Calculated properties

According to PET-MAD-S 1.6 (machine-learned potential), Sr2Cd2SiGe [P4mm] has an elastic stiffness c44 of 35.25 GPa, a Poisson's ratio (Voigt–Reuss–Hill average) of 0.226, a longitudinal sound velocity v_l (polycrystalline) of 4.098 km/s, a v_t (polycrystal) of 2.439 km/s and an elastic-constant Debye temperature T_D of 271.9 K.
According to r2SCAN+D3(BJ), ordered PtS₀.₅Se₁.₅ [Cm, monoclinic] (P = 4 GPa) has a length of lattice vector a of 11.47 Å, a unit-cell edge length b of 3.681 Å, a cell parameter along the c axis of 6.370 Å, a D_calc of 9.792 g cm⁻³, a mean NN distance of 2.446 Å and a shortest center-to-vertex distance in the Pt coordination polyhedron of 2.397 Å.
According to LDA, tetragonal BaO2 [I4/mmm] (+1.5% uniaxial strain along [001]) has a volume per atom of 15.9 A^3/atom. As measured, unstrained BaO2 (I4/mmm) has a volume of 16.52 Å³/atom (diffraction).
At the PBEsol level, barium metatantalate [C2/m, monoclinic] shows a CBM effective mass of 1.05 m_0.